Calculated properties

The (112̄0) face of GeSi₃C₃Sn (space group #156) (8.4 Å film) was studied in GGA-PBE, where its DOS near E_F (about ±0.2 eV) equals 0.224 states/eV per atom.

The (010) face of WP₂ (space group #36) (11.1 Å film) was studied in GGA-PBEsol, where its surface energy σ equals 1.71 J/m².

Experimentally, C (graphene monolayer, P63/mmc) has a work function of 4.63 eV (monolayer, ultraviolet photoelectron spectroscopy). A two-dimensional (2D) nanosheet of graphite (C) (space group #194) (3 layers) was studied in rev-vdW-DF2 (remark: doubtful), where its electron work function equals 4.45 eV.

The (110) face of RbBr (space group #221) (5.6 Å film) was studied in LDA, where its electron affinity (EA) equals 1.79 eV.

Within PET-OMat-S (machine-learned potential), Sn substituting for Cd in MgCdZn2O4 (space group Amm2) (1 in 4) is found to have a substitution energy of -0.11 eV.

Within r²SCAN+rVV10, Pb substituting for Sb (3-fold site) in SnSb2Se2Te2 (space group R3m) (12.5% Pb) is found to have a unit-cell parameter a of 4.187 Å, an avg. dopant–NN distance (3 neighbors) of 2.960 Å and an atomic volume change ΔΩ/Ω_0 of -0.178 %.

Within rVV10, ScGe₂SbS₅ (space group #156) is found to have a mean atomic volume of 22.2 Å³ per atom.

Within r²SCAN, neutral antisite silicon on the nickel sublattice (Si_Ni) (site 1 of 3) in Ni₃IrSi₄ (space group #6) (32-atom cell, from the pure elements) (remark: doubtful: it includes the strain energy of another functional's geometry) is found to have a formation energy of 2.48 eV.

As measured, TiO2 (rutile, P42/mnm) has an electron affinity of 4 eV (single crystal, vacuum-reduced n-type, derived using Au work function 4.9 eV, Au Schottky barrier height). The (001) face of TiO₂-II (space group #60) (7.4 Å film) was studied in SCAN, where its electron affinity (EA) equals 4.50 eV.

Within GGA-PBE, the (110) surface of CoCuAl (space group F-43m) (3.9 Å film) is found to have a DOS near E_F (about ±0.2 eV) of 0.965 states/eV per atom, a spin polarization P close to the Fermi level of -46.91 % and a max. atomic spin moment m_s of 1.088 μ_B.

Experiment gives GaTe0.5Se0.5 (alloy, monoclinic, C2/m) a band gap of 1.8 eV (nanostructure, photoluminescence). Within PBE0@PBE, neutral antisite selenium on the tellurium sublattice (Se_Te) in Ga₂TeSe (space group #187) (32-atom cell) is found to have a theoretical widest DOS gap near the Fermi level E_F of 1.438 eV and a theoretical energy gap between occupied and unoccupied states of 1.438 eV.

Within GGA-PBEsol, Ni₃Ge₂ (space group #187) is found to have a second-order elastic constant C33 of 334.2 GPa, a second-order elastic constant C44 of 48.48 GPa, a Poisson's ratio ν_H in the Hill approximation of 0.342, a longitudinal sound velocity v_l (polycrystalline) of 5.595 km s⁻¹, a S-wave velocity of the polycrystalline material of 2.740 km s⁻¹ and a Debye temperature (elastic) of 393.3 K.

Within GGA-PBEsol, lead incorporated on the copper sublattice (Pb_Cu) in delafossite YCuO₂ (space group #166) (1 in 7) is found to have a substitution energy of 1.05 eV.

Within PBE+D3(BJ), a two-dimensional (2D) nanosheet of ZrTe₂ (space group #164) (3 layers) is found to have a mean distance to the closest neighbouring atom of 2.884 Å, a distance between the outermost atomic planes of 16.81 Å and a mean interlayer distance of 6.571 Å.

Bi3Se4 (space group R-3m) was studied in PBE+D3(BJ) (remark: doubtful), where its DOS near E_F (about ±0.4 eV) equals 0.350 states/eV per atom.

A neutral Ti vacancy (site 3 of 4) in Ti4NiAl11 (space group P4mm) (32-atom cell) was studied in GGA-PBE, where its DOS near E_F (about ±0.4 eV) equals 0.485 states/eV per atom, its total spin moment per cell equals 0.000 μ_B and its max. atomic spin moment m_s equals 0.000 μ_B.

Neutral copper in an interstitial position (Cuᵢ) in ZnHfSb₂ (space group #160) (28-atom cell) was studied in GGA-PBE, where its largest atomic shift in the host crystal equals 2.494 Å.

A neutral silicon vacancy (V_Si) (site 1 of 2) in Cs₃La₃Si₂I₄ (space group #9) (24-atom cell) was studied in AM05, where its total spin moment per cell equals 1.998 μ_B and its max. atomic spin moment m_s equals 0.519 μ_B.

WMoTe₄ (space group #51) was studied in revTPSS, where its theoretical energy band gap equals 0.77 eV.

Within GGA-PBE, Cd₈S₄Se₃Te (space group #6) is found to have a mean nearest-neighbour (NN) distance of cadmium for a coordination number of 4 of 2.650 Å.

A neutral Cr vacancy in CrFe2Al (space group Fm-3m) (32-atom cell, from the pure elements) was studied in PET-OMat-S (machine-learned potential), where its formation energy equals 1.95 eV.

Within PBE+D3(BJ), SnSi₂GeO₈ (space group #6) (remark: doubtful: it includes the strain energy of another functional's geometry) is found to have a mixing enthalpy with respect to P2/m SnSi₃O₈ and P2/m SnGe₃O₈ of 12.13 meV atom⁻¹.

Within r²SCAN, the (001) surface of AgCu (space group C2/m) (12.9 Å film) is found to have an electron work function of 4.31 eV.

Within GGA-PBEsol, Mg₄Se₃Te (space group #8) (remark: doubtful) is found to have a reciprocal of the direction-averaged inverse hole effective mass of 0.679 m_0.

Within LDA, boron incorporated on the nitrogen sublattice (B_N) (next to 6 Ti) in Ti₂ZrCN₂ (space group #156) (12.5% B) is found to have a DOS near E_F (about ±0.4 eV) of 0.316 states/eV per atom.

Copper incorporated on the nickel sublattice (Cu_Ni) in NiSi₂ (space group #225) (12.5% Cu) was studied in GGA-PBE, where its DOS near E_F (about ±0.4 eV) equals 0.307 states/eV per atom.

Within GGA-PBEsol, the (010) face of GeSi₂N₄ (space group #11) (5.9 Å film) is found to have an electron affinity (EA) of 4.64 eV.

Within r²SCAN, Ni₃Sn₄ (space group #12) is found to have a DOS near E_F (about ±0.2 eV) of 0.398 states/eV per atom.

The (100) face of Ga₃PAs₂ (space group #44) (6.0 Å film) was studied in PBE0@PBE, where its theoretical minimum direct energy gap equals 2.217 eV.

Measurements on WSSe (alloy, P63/mmc) find an optical gap of 1.77 eV (1 layer, micro-photoluminescence peak). Within PBE+D3(BJ), a two-dimensional (2D) nanosheet of WSSe (space group #8) (2 layers) is found to have a theoretical minimum direct energy gap of 1.331 eV.

A neutral indium vacancy (V_In) (site 1 of 2) in ZnIn₂Te₄ (space group #82) (35-atom cell) was studied in GGA-PBEsol (remark: doubtful: the moment doesn't fit the electron count, so bands are partly filled on this k-mesh), where its total spin moment per cell equals 0.716 μ_B and its max. atomic spin moment m_s equals 0.048 μ_B.

Nb₃CN₂ (space group #187) was studied in GGA-PBEsol, where its DOS near E_F (about ±0.4 eV) equals 0.404 states/eV per atom.